Calculated properties

formula, symmetry, system, method, remark, result, experiment
Sc2Ni2SnTe, #160, "Sn(Te) (q = 0) defect, 24-atom host supercell", GGA-PBEsol, -, average displacement of first-nearest-neighbor atoms away from the defect site 0.024 Å; maximum change in position of a host atom 0.055 Å, -
Sr3VMnO8, #160, "Vac(O) (q = 0) defect (site 3 of 4), 26-atom host supercell", GGA-PBEsol, -, average displacement of first-nearest-neighbor atoms away from the defect site 0.853 Å; maximum change in position of a host atom 0.892 Å, -
YNbO4 (001) surface, #13, 10.5 Å thick, PW91, doubtful: it includes the strain energy of another functional's geometry, specific surface energy 0.8 J/m², -
TiSi2O6, #21, -, GGA-PBEsol, -, volume 16 Å^3/atom, -
MgZnO2, P3m1, "(11-20) surface, 8.2 Å film", LDA, -, calculated smallest direct gap 2.027 eV, "MgZnO2 (alloy, P63mc): band gap = 4.5 eV (film)"
Zn2SnGeO6, C2/m, -, SevenNet-0+D3(BJ) (machine-learned potential), -, compression modulus 119 GPa, -
ZrTiSi2, Pmn21, "(100) surface, 7.5 Å film", LDA, doubtful: it includes the strain energy of another functional's geometry, specific surface energy 2.2 J/m², -
AgCuNiSn (110) surface, #216, 4.4 Å thick, LDA, -, density of states within about 0.2 eV of the Fermi energy 0.632 states/eV per atom, -
Pt2Ni3Cu (001) surface, #10, 18.7 Å thick, LDA, -, density of states within about 0.2 eV of the Fermi energy 1.701 states/eV per atom, -
NaMgF3 (001) surface, #62, 8.0 Å thick, PBEsol+D3(BJ), doubtful: it includes the strain energy of another functional's geometry, specific surface energy 0.9 J/m², -
B2O3, #167, -, r²SCAN+rVV10, -, average electron effective mass 0.68 m_0, -
Ga3Al3AsP5, #8, -, revPBE+D3(BJ), doubtful: it includes the strain energy of another functional's geometry, GaAlAs2–GaAlP2 mixing energy (Cm endmembers as reference) 0.101 meV per atom, -
ferroelectric SnPS3, -, -, r²SCAN, -, unit-cell edge length a 6.598 Å; unit cell dimension b 7.580 Å; lattice constant c 11.85 Å, "a = 6.523 Å (293 K, X-ray powder diffraction, on the paper's own axes)"
BiSbTe3, Cm, "sheet, 2 layers", PBE+D3(BJ), -, conduction band minimum below the vacuum level 4.3 eV, -
PdAuSn2 (10-10) surface, #164, 3.7 Å thick, r²SCAN, "doubtful: the k-mesh, or the interpolation on it, may be too coarse", density of states within about 0.2 eV of the Fermi energy 0.512 states/eV per atom, -
Ga4SbAs3, #215, -, GGA-PBE, -, calculated energy separation between the highest filled and lowest empty states 0.000 eV, -
Cd2HF3, #224, -, r²SCAN, doubtful: the cell and its end members may not have kept one structure, CdF2–CdH2 mixing energy (Fm-3m endmembers as reference) -4.856 meV per atom, -
Co3Ni2Si10, C2/m, -, LDA, -, unit-cell edge length a 12.43 Å; unit cell dimension b 3.748 Å; lattice constant c 9.194 Å; ρ_calc 5.126 g/cm3; mean nearest-neighbour distance 2.277 Å; cell angle beta (conventional cell) 119.5 degrees, -
Zn2Sn3O8, #186, -, r²SCAN, -, unit-cell edge length a 6.264 Å; lattice constant c 9.310 Å, -
Sc2GaN3 (010) surface, #71, 6.7 Å thick, SevenNet-0 (machine-learned potential), -, specific surface energy 1.0 J/m², -
TaSiC2, #156, "N(C) defect (site 5 of 6), substitution level 1/18", GGA-PBEsol, -, density of states within about 0.4 eV of the Fermi energy 0.328 states/eV per atom, -
NbRuAl2 (100) surface, #119, 5.9 Å thick, PET-OMAD-S (machine-learned potential), -, specific surface energy 2.0 J/m², -
Nb5C2N3, #8, "C(i) (q = 0) defect, 30-atom host supercell", r²SCAN, -, maximum change in position of a host atom 0.159 Å, -
MgAg3, #139, "V(Ag) (q = 0) defect (site 2 of 2), 32-atom host supercell", PBE+D3(BJ), -, density of states within about 0.4 eV of the Fermi energy 0.280 states/eV per atom, -
MgHgSeTe (11-20) surface, #156, 8.9 Å thick, revTPSS, -, conduction band minimum below the vacuum level 4.3 eV, -
3R-NbSe2, R3m, "sheet, 3 layers", LDA, doubtful: the result may have an error that comes from the set-up or the analysis, workfunction 5.9 eV, NbSe2 (P63/mmc): work function = 5.9 eV
wurtzite GaN, P63mc, "(10-10) surface, 8.3 Å film", revPBE+D3(BJ), doubtful: it includes the strain energy of another functional's geometry, specific surface energy 2.2 J/m², -
zinc-blende InAs, #216, "V(In) (q = 0) defect, 32-atom host supercell", GGA-PBE, "doubtful: the moment doesn't fit the electron count, so bands are partly filled on this k-mesh", net magnetic moment of the simulation cell (spin only) 1.69 μB; largest atomic spin magnetic moment 0.117 μB, -
Li2MnFeAs2O8, Pmc21, -, r²SCAN, not the ground state, largest atomic spin magnetic moment 4.189 μB; LiMnAsO4–LiFeAsO4 mixing energy (Pnma endmembers as reference) 1.528 meV per atom, -
Ti2CN, #59, -, GGA-PBE, -, density of states within about 0.2 eV of the Fermi energy 0.289 states/eV per atom, -
Ga2TeSe, P-3m1, "sheet, 1 layer", optB86b-vdW, -, hole conductivity effective mass (directional harmonic mean) 0.190 m_0, -
CuSe, P63/mmc, "(10-10) surface, 13.4 Å film", GGA-PBE, -, density of states within about 0.2 eV of the Fermi energy 0.690 states/eV per atom, -